{"compound": "cadmium zinc sulfide CdZnS₂", "space_group": "Pna2₁", "system": "(110) surface, d_slab = 10.3 Å", "method": "PBEsol", "electron affinity (EA) [eV]": 4.25}
{"compound": "intermetallic TaMo₂W₆", "space_group": "Imm2", "method": "r2SCAN", "electronic density of states near the Fermi level (within about 0.4 eV) [states/eV per atom]": 0.386, "ΔH_mix relative to TaW₈ (I4/mmm) and TaMo₈ (I4/mmm) [meV atom⁻¹]": -8.269}
{"compound": "barium strontium indium iodide BaSrIn₂I₆", "space_group": "R3", "method": "r2SCAN", "remark": "doubtful", "effective mass of electrons [mₑ]": 1.08}
{"compound": "iridium silicide Ir₃Si", "space_group": "I4/mcm", "method": "r2SCAN", "a-axis length [Å]": 5.244, "unit cell dimension c [Å]": 7.979, "density [g/cc]": 18.31, "mean nearest-neighbour distance [Å]": 2.468, "shortest interatomic distance [Å]": 2.417, "measured": "a = 5.222, c = 7.934 Å (SeTl type), density 18.511 g/cm³ (X-ray)"}
{"compound": "intermetallic Ag₃Au₃Cu", "space_group": "Imm2", "method": "PBEsol", "atomic volume [Å3/atom]": 16.1}
{"compound": "TiCu2Al", "space_group": "Fm-3m", "method": "r2SCAN", "ΔH_f [eV/atom]": -0.34}
{"compound": "hafnium zirconium nitride Hf₃Zr₂N₅", "space_group": "Cm", "system": "neutral Zr vacancy (site 1 of 2), supercell of 30 atoms", "method": "optB86b-vdW", "electronic density of states near the Fermi level (within about 0.4 eV) [states/eV per atom]": 0.316}
{"compound": "B₂CS", "space_group": "I-42d", "system": "(110) surface, d_slab = 10.2 Å", "method": "r²SCAN+rVV10", "theoretical direct band gap [eV]": 1.437}
{"compound": "intermetallic SrIrIn₂", "space_group": "Cmcm", "method": "SCAN+rVV10", "electronic density of states near the Fermi level (within about 0.2 eV) [states/eV per atom]": 0.482}
{"compound": "Ti2TaMo3", "space_group": "P3m1", "method": "SevenNet-l3i5 (machine-learned potential)", "K_0 [GPa]": 192}
{"compound": "B20 NiSi", "space_group": "P213", "method": "PBEsol", "theoretical energy band gap [eV]": 0.00, "measured": "NiSi (Pnma): band gap 0 eV (a metal, no gap)"}
{"compound": "ScPdIn2", "space_group": "C2/m", "system": "(110) surface, 9.0 Å film", "method": "r2SCAN", "electronic density of states near the Fermi level (within about 0.2 eV) [states/eV per atom]": 0.577}
{"compound": "SrMgGa4", "system": "(10-10) film, about 12 Å thick (on the ordered crystal's own axes)", "method": "PBEsol", "a-axis length [Å]": 4.558, "b-axis lattice constant [Å]": 7.041, "mean nearest-neighbour distance [Å]": 2.785, "thickness t measured between outermost atomic centres [Å]": 10.43}
{"compound": "Cu₂SSeSr₂Te₄Y₂", "space_group": "Amm2", "method": "r2SCAN", "onset of the high-absorption region (α ≥ 10/μm) [eV]": 2.529, "589 nm reflectivity [%]": 29.04, "n(589 nm)": 3.312, "k at 589 nm": 0.277, "n(193 nm)": 2.065, "k at 193 nm": 2.026}
{"compound": "Ba3EuTi4O10", "space_group": "I4/mmm", "method": "r2SCAN", "ΔH_f [eV/atom]": -3.14}
{"compound": "potassium rhodium fluoride KRhF₆", "space_group": "R-3m", "method": "SevenNet-l3i5 (machine-learned potential)", "C44 [GPa]": 2.41, "VRH Poisson's ratio": 0.402, "polycrystalline longitudinal sound velocity [km s⁻¹]": 2.437, "transverse acoustic velocity v_T in polycrystalline form [km s⁻¹]": 0.985, "θ_D from elastic constants [K]": 132.4}
{"compound": "FH₃K₄", "space_group": "I4/mmm", "system": "(100) surface, d_slab = 11.0 Å", "method": "PBEsol", "valence band maximum below the vacuum level [eV]": 3.77}
{"compound": "Cu₂HfSSe₂", "space_group": "P2₁/m", "method": "r2SCAN", "ΔH_f [eV/atom]": -0.92}
{"compound": "cadmium beryllium telluride CdBe₃Te₄", "space_group": "I-42m", "method": "r2SCAN", "ΔH_f [eV/atom]": -0.45}
{"compound": "zinc telluride ZnTe", "space_group": "F-43m", "system": "Si substitutional on Te, 1 out of 16", "method": "HSE06", "remark": "doubtful", "net spin magnetization integrated over the cell [μB]": 0.250, "max. atomic spin moment m_s [μB]": 0.036}
{"compound": "intermetallic AuAg₅In₂", "space_group": "Pbam", "system": "neutral Au vacancy, 32-atom simulation cell, with respect to the elemental phases", "method": "PET-MAD-S 1.6 (machine-learned potential)", "formation energy [eV]": 0.75}
{"compound": "CaSn3Se4", "space_group": "Pm-3m", "method": "vdW-DF3-opt2", "ΔH_f [eV/atom]": -0.91}
{"compound": "lanthanum bismuth oxide LaBiO₃", "space_group": "P2₁/c", "system": "(010) surface, d_slab = 6.3 Å", "method": "PBEsol", "surface energy per unit area [J/m^2]": 0.40}
{"compound": "copper mercury indium selenide CuHg₂InSe₄", "space_group": "Cm", "system": "(010) surface, d_slab = 10.5 Å", "method": "r2SCAN", "surface energy per unit area [J/m^2]": 0.24}